Computed values

At the HSE06 hybrid DFT level, MgCaCs2I2Br4 (space group I4/mmm, tetragonal) (remark: doubtful: it includes the strain energy of another functional's geometry) shows an E_form of -1.87 eV atom⁻¹.

At the HSE06 hybrid DFT level, the titanium palladium arsenide TiPdAs (space group P-62m, hexagonal) (remark: doubtful) shows an E_form of -0.92 eV atom⁻¹.

According to DFT-LDA, the strontium hafnium oxide SrHfO3 (space group R-3c, rhombohedral) has an atomic volume of 13.1 Å3/atom.

At the MACE-MPA-0 (machine-learned potential) level, intermetallic TaNbWMo (space group I4/mmm, tetragonal) (-1% isotropic strain within the (001) plane) (remark: without LO-TO splitting) shows a highest phonon wavenumber at q = 0 (without LO–TO splitting) of 232 cm-1.

At the BEEF-vdW level, the iridium boride IrB (space group I41md, tetragonal) shows an out-of-plane (c-axis) ρλ product of 13.34 10⁻¹⁶ Ω m².

According to DFT (PBEsol), the barium strontium calcium telluride BaSr2CaTe4 (space group P2/m, monoclinic) (+0.5% isotropic strain within the (100) plane) has an E_strained − E_unstrained of 0.312 meV/atom and an average in-plane stress (σxx + σyy)/2 (tensile > 0) of 0.274 GPa.

At the DFT (PBEsol) level, Au2AgGa (space group I4/mmm) shows a frequency of the lowest Γ-point optical mode (negative values denote imaginary frequencies) of 49.53 cm-1.

According to HSE06 hybrid DFT, the titanium ruthenium zinc germanide TiRu4Zn2Ge (space group P4/mmm, tetragonal) has an atomic volume of 13.5 Å3/atom.

At the r2SCAN meta-GGA level, the potassium strontium niobium oxide KSrNb2O6 (space group P4/mmm, tetragonal) shows a ρ(300 K) of 14.0 μΩ cm.

At the DFT-LDA level, the cesium lithium zinc oxide CsLiZnO2 (space group P3m1, trigonal) shows a conduction-band effective mass of 0.28 m0.

According to r2SCAN meta-GGA, Nb2Co2GaBi (space group I-42d) has an E_form of -0.19 eV atom⁻¹.

At the HSE06 hybrid DFT level, the indium bismuth antimonide In2BiSb (space group P4mm, tetragonal) shows an electronic density of states near the Fermi level (within about 0.4 eV) of 0.272 states/eV per atom, a highest zone-center phonon frequency of the computed cell of 144.5 cm-1 and a formation energy referenced to the P4/nmm phases of InBi and InSb of 2.504 meV/atom.

At the DFT-LDA level, WAl5 (space group R32) shows an E_form of -0.16 eV atom⁻¹.

Measurements on MgZnO2 (alloy, P63mc) find a band gap of 4.5 eV (film). According to HSE06 hybrid DFT, the magnesium zinc oxide MgZnO2 (space group P4/nmm, tetragonal) (at 8 GPa) has a computed Eg (direct) of 5.027 eV.

At the DFT (PBEsol) level, Al2Au2Se3S (space group P1, triclinic) shows a computed bandgap of 0.58 eV.

At the r2SCAN+D4 level, Ca2O2BrCl (space group C2/m, monoclinic) shows a computed bandgap of 3.48 eV.

At the r2SCAN meta-GGA level, intermetallic IrPd2Zn (space group I4/mmm, tetragonal) shows an electronic density of states near the Fermi level (within about 0.2 eV) of 1.111 states/eV per atom, a Fermi-surface average of vF of 2.232 10⁵ m/s, a Drude plasma energy ħω_p averaged over directions of 3.939 eV, an in-plane Drude plasma frequency of 4.424 eV, a bare c-axis plasma frequency ωp,c of 2.720 eV and a direction-averaged ρλ of 9.816 10⁻¹⁶ Ω m².

At the PET-OMAD-S (machine-learned potential) level, the potassium rhodium selenide KRhSe2 (space group R-3m, rhombohedral) shows a C44 of 27.26 GPa, a Hill-averaged Poisson ratio of 0.296, a longitudinal acoustic velocity (polycrystalline average) of 3.981 km s⁻¹, a transverse wave speed cT in a polycrystalline solid of 2.143 km s⁻¹ and a Debye temperature from elastic wave velocities of 253.7 K.

According to HSE06 hybrid DFT, Y3Sb2S (space group P-3m1, trigonal) has a computed bandgap of 0.00 eV.

According to DFT (PBEsol), the cesium zinc phosphide Cs4ZnP2 (space group R-3m, rhombohedral) (+0.8% isotropic strain within the (0001) plane) (remark: doubtful) has a mean high-frequency relative permittivity of 5.276 and a static refractive index n(0) averaged over directions of 2.297.

According to DFT (PBEsol), Ag3Na3SbAs (space group R3m, rhombohedral) has an atomic volume of 23.9 Å3/atom.

At the PET-MAD-S 1.6 (machine-learned potential) level, BeMgSi2As4 (space group I-4, tetragonal) shows an E_form of -0.31 eV atom⁻¹.

At the DFT (PBEsol) level, the hafnium zirconium oxide HfZr3O8 (space group C222, orthorhombic) shows a Debye temperature from elastic wave velocities of 369.8 K.

In experiments on ZnS (cubic, F-43m), the thermal conductivity is 0.27 W/(cm K) (300 K). In experiments on ZnS (phase not stated), the thermal conductivity is 27.2 W/(m K) (293 K). In experiments on ZnS (wurtzite, P63mc), the thermal conductivity is 27 W/(m K) (in the basal plane). At the DFT (PBEsol) level, wurtzite ZnS shows a frequency of the lowest Γ-point optical mode (negative values denote imaginary frequencies) of 69.07 cm-1, an average κL at 300 K of 40.56 W/mK, a 300 K lattice thermal conductivity (LTC) transverse to the c axis of 40.69 W/mK, a c-axis component of the lattice thermal conductivity tensor at 300 K of 40.31 W/mK and a Tr(κL)/3 at 300 K with zero isotopic mass variance of 46.13 W/mK.